DFT-r2SCAN run on Ba3C in P63/mcm finished: density of states within about 0.2 eV of the Fermi energy = 0.817 states/eV per atom
PET-OMat-S (machine-learned potential) run on Co2PdNiGe4 in Pm finished: compression modulus = 139 GPa
SevenNet-l3i5 (machine-learned potential) run on hexagonal lutetium sesquioxide finished: enthalpy of formation = -3.61 eV/atom [expt.: Lu2O3 (cubic, Ia-3): formation enthalpy -1878.2 kJ/mol (298 K)]
DFT-PBEsol run on NaAsNCl in R3m finished: computed minimum direct energy gap = 1.841 eV
PW91 run on Ba2AsSbS6 in Fm-3m, on the lattice of Ba2ScSbS6 finished: density of states within about 0.2 eV of the Fermi energy = 0.453 states/eV per atom
DFT-PBEsol run on InAlP2 in P3m1, biaxial ε∥ = +2%, (11-20) plane finished: volume = 23.4 Å^3/atom
DFT-PBE run on HfZrN2 in R-3m finished: density of states within about 0.2 eV of the Fermi energy = 0.311 states/eV per atom, ⟨vF⟩ = 8.635 10⁵ m/s
GLLB-SC run on 2H-tungsten(IV) selenide, biaxial ε∥ = -0.5%, (0001) plane finished: directional harmonic mean hole mass ⟨1/mh*⟩⁻¹ = 0.874 m_e [expt.: WSe2 (2H (Bernal-stacked) bilayer, P63/mmc): hole mass 0.38 m_e (few layers, 2 layers, scanning SET compressibility)]
DFT-PBEsol run on SnSi3O8 in P3, biaxial ε∥ = +1.5%, (0001) plane finished: volume = 18.1 Å^3/atom
DFT-PBEsol run on AuAgSn8 in C222, +1.5% biaxial strain in the (001) plane finished: maximum distance from Ag to its first-shell neighbors = 2.908 Å, relative change in the (001) interplanar spacing = -1.890 %
PBE+D3(BJ) run on HfSSe in P3m1, -3% uniaxial strain along [0001] finished: volume = 22.3 Å^3/atom
SCAN run on GeBi2S4, freestanding sheet, constrained to the GeBi2Se4 lattice (remark: doubtful) finished: work function φ = 6.40 eV
DFT (LDA) run on Sr3CdIrO6 in R-3c, biaxial ε∥ = +1.6%, (0001) plane finished: net magnetic moment μ = 0.08 Bohr magnetons per atom
DFT-r2SCAN run on Ga2AlAs2Sb in P3m1 finished: C33 = 137.2 GPa, C44 = 36.34 GPa, ν (Hill average) = 0.241, theoretical Vickers hardness (Hv, empirical model) = 6.218 GPa, longitudinal sound speed in the polycrystalline material = 4.971 km s⁻¹, polycrystalline shear wave velocity = 2.904 km s⁻¹
DFT-PBEsol run on TiNbO4 in Cmmm (remark: doubtful: it includes the strain energy of another functional's geometry) finished: enthalpy of formation = -2.88 eV/atom
DFT-PBE run on Cs2Ni2Cl3I3 in Cm finished: net magnetic moment μ = 0.40 Bohr magnetons per atom
DFT-PBE run on PbZnSSe in Pmm2 finished: enthalpy of formation = -0.47 eV/atom
MACE-MPA-0 (machine-learned potential) run on V13Co3 in P4/mmm finished: C44 = 60.86 GPa, ν (Hill average) = 0.360, longitudinal sound speed in the polycrystalline material = 6.503 km s⁻¹, polycrystalline shear wave velocity = 3.041 km s⁻¹, Debye temperature (elastic) = 436.0 K
MS2 run on CdZnO2 in P-6m2, constrained to the MgZnO2 lattice finished: density of states within about 0.2 eV of the Fermi energy = 0.025 states/eV per atom
DFT (LDA) run on RbGaO2 in Fd-3m, +2% biaxial strain in the (001) plane, other dimensions held finished: conduction-band effective mass = 0.29 m_e
GFN1-xTB (tight binding) run on WMoS4 in R3m, -1.5% uniaxial strain along [1-100] (remark: doubtful: it relaxed to a cell whose proportions differ from the given one's by over 8%) finished: computed minimum direct energy gap = 1.254 eV [expt.: unstrained Mo0.5W0.5S2 (alloy, P63/mmc): smallest direct gap 1.86 eV (300 K, A exciton transition energy, exciton binding not added)]
DFT-r2SCAN run on Ba2TiSnO6 in Amm2, [001] axis strained uniaxially by +1% finished: conduction-band effective mass = 0.45 m_e
r2SCAN+rVV10 run on rock-salt mercury(II) telluride finished: enthalpy of formation = -0.06 eV/atom [expt.: HgTe (F-43m): formation enthalpy -33.89 kJ/mol, or -0.1756 eV/atom]
DFT (LDA) run on stannous sulfide (SnS), freestanding sheet finished: directional harmonic mean hole mass ⟨1/mh*⟩⁻¹ = 0.145 m_e, in-plane ⟨Y2D⟩ = 36.96 N/m
MACE-MPA-0+D3(BJ) (machine-learned potential) run on zirconium trisulphide (ZrS3) in P21/m, biaxial ε∥ = +1%, (001) plane finished: lowest q = 0 optical phonon frequency ν_opt (minus sign if imaginary) = 60.94 1/cm
MACE-MPA-0 (machine-learned potential) run on Hf2ZrTiO8 in P-42m, biaxial ε∥ = +1.2%, (001) plane finished: elastic strain energy = 4.196 meV per atom, avg. in-plane stress (+ = tension) = 4.990 GPa
PET-OMat-S (machine-learned potential) run on Mn2STe in P-6m2 finished: volume = 18.8 Å^3/atom
AM05 run on LuScSi2O7 in C2, shear strain of +3.6% between the [010] and [001] directions finished: computed minimum direct energy gap = 4.928 eV
DFT-PBEsol run on layered perovskite Sr2RuO4 in I4/mmm, -2.25% biaxial strain in the (001) plane finished: computed band gap = 0.00 eV
HSE06@PBE run on Bi3SbTe6, freestanding sheet, uniaxial ε = +2% along the shortest lattice translation finished: CBM depth below vacuum = 4.41 eV
DFT-PBE run on MgZn6O7 in Imm2 finished: unit cell dimension a = 3.276 Å, lattice constant b = 22.89 Å, c-axis lattice parameter = 4.614 Å, theoretical density = 5.073 g/cc, average distance from each atom to its closest neighbor = 1.998 Å, minimum first-shell coordination distance d_min of Mg = 1.980 Å
GLLB-SC run on W2Se3Te in P-3m1, P-3m1-type order, 24% pairs of dissimilar atoms (remark: doubtful) finished: conduction-band effective mass = 0.52 m_e